DFT results

With PBE+D3, we obtain for the (100) surface of orthorhombic MgSiN2 (space group Pna21) (5.3 Å film) a calculated band gap of 2.4 eV. Experiment gives bulk MgSiN2 (wurtzite-type superstructure, orthorhombic, Pna21) a band gap of 5.6 eV (powder, X-ray absorption and emission spectroscopy).

With PBEsol+D3(BJ), we obtain for a (1 0 0)-oriented In₂S₂Se surface (space group C2, No. 5) (thickness t = 9.9 Å) an ionization potential of 6.0 eV.

With GGA-PBEsol, we obtain for GaAl₇ (space group Cmmm, No. 65) a density of states within about 0.4 eV of the Fermi level of 0.389 states/eV per atom.

With HSE06@PBE, we obtain for a sheet of HfSn3Se8 (space group P-3m1) (2 layers) an electron affinity of 5.6 eV.

Calculations on CoWP (space group Pnma, No. 62) with r²SCAN yield a volume of 12 Å³/atom.

With HSEsol, we obtain for GeSi₂N₄ (space group Cc, No. 9) a calculated widest gap near the Fermi level of 4.741 eV and a calculated gap between filled and empty levels of 4.741 eV.

Calculations on Ni substituting for Al in BaAl2TiO6 (space group R-3) (1 in 8) with GGA-PBE yield a lattice constant a of 5.032 Å, a lattice constant c of 19.01 Å, a mean distance from the doped site to its 6 nearest neighbours of 1.995 Å and a change in volume per atom of 0.175 %.

With PW91, we obtain for HfVO₄ (space group Pc, No. 7) (remark: doubtful: it includes the strain energy of another functional's geometry) a formation energy of -3.0 eV/atom.

With GGA-PBEsol, we obtain for the (11-20) surface of WC-type MoN (space group P-6m2) (7.1 Å film) a surface energy of 2.3 J/m2.

Calculations on ScAl₃N₄ (space group Pm3̄m, No. 221) with GGA-PBEsol yield an elastic Debye temperature of 1079 K.

Calculations on the (1 0 0) surface plane of TiO₂(B) (space group C2/m, No. 12) (thickness t = 17.3 Å) with SevenNet-l3i5 (machine-learned potential) yield a surface energy of 0.7 J/m2. Experiment gives TiO2 (rutile, P42/mnm) a mean surface energy of 2.2 J/m² (surface enthalpy).

Calculations on a two-dimensional crystal of In₃GaSe₄ (space group P2₁/m, No. 11) (2 ML) with PBE+D3(BJ) yield an electron affinity of 4.5 eV.

With GGA-PBE, we obtain for a Cl substitutional on O in CsOs₂O₆ (space group I4₁/amd, No. 141) (1/24 substitution) a density of states within about 0.4 eV of the Fermi level of 0.530 states/eV per atom.

With GGA-PBE, we obtain for a (112̄0)-oriented Ti₂CN surface (space group R3̄m, No. 166) (thickness t = 7.6 Å) a surface energy of 3.1 J/m2.

With GGA-PBEsol, we obtain for Al₂In₂P₂AsSb (space group Pmm2, No. 25) a density of 4.431 g/cm³, a mean distance to the nearest neighbour of 2.486 Å, a lattice constant a of 4.181 Å, a lattice constant b of 8.277 Å, a lattice constant c of 5.872 Å and a mean distance from In to its 4 nearest neighbours of 2.619 Å.

With GGA-PBE, we obtain for Li₂IrReO₆ (space group R3̄, No. 148) a bulk modulus of 160 GPa.

Calculations on Zr₃NbW₂N₆ (space group Cm, No. 8) with MACE-MPA-0 (machine-learned potential) yield a shear modulus (Hill average) of 99.30 GPa, a Young's modulus (Hill average) of 265.4 GPa, a highest zone-centre vibration of the computed cell of 515.7 cm⁻¹, a Poisson's ratio (Hill average) of 0.336, a longitudinal speed of sound in a polycrystal of 6.412 km/s and a transverse speed of sound in a polycrystal of 3.185 km/s.

With LDA, we obtain for neutral In on the Ga site (site 2 of 2) in InGa₂AlO₆ (space group R3, No. 146) (40-atom simulation cell) a mean outward shift of the defect site's first shell of neighbours of 0.111 Å and a largest shift of a host atom of 0.165 Å.

Calculations on Sn2GeHfO8 (space group Pmmm) with HSE06@PBE yield a calculated band gap of 3.1 eV.

With r²SCAN, we obtain for a (1 0 0)-oriented KNa₂AsO₄ surface (space group I4̄2m, No. 121) (thickness t = 11.5 Å) an electron affinity of 2.6 eV.

With WC, we obtain for a Zn substitutional on Al (site 1 of 2) in InAl₂P₃ (space group P3m1, No. 156) (1/8 substitution) (remark: doubtful: it includes the strain energy of another functional's geometry) a substitution energy of 1.5 eV.

Calculations on Pb₂SnO₃ (space group P2₁/m, No. 11) with LDA yield a volume of 19 Å³/atom.

With GGA-PBEsol, we obtain for SnSi2 (space group Imma) a lattice constant a of 4.046 Å, a lattice constant b of 4.108 Å, a lattice constant c of 17.51 Å, a density of 3.990 g/cm³, a mean distance to the nearest neighbour of 2.452 Å and a shortest distance between two atoms other than H of 2.397 Å.

With GGA-PBEsol, we obtain for the (11-20) surface of wurtzite InN (space group P63mc) (5.3 Å film) a surface energy of 1.5 J/m2.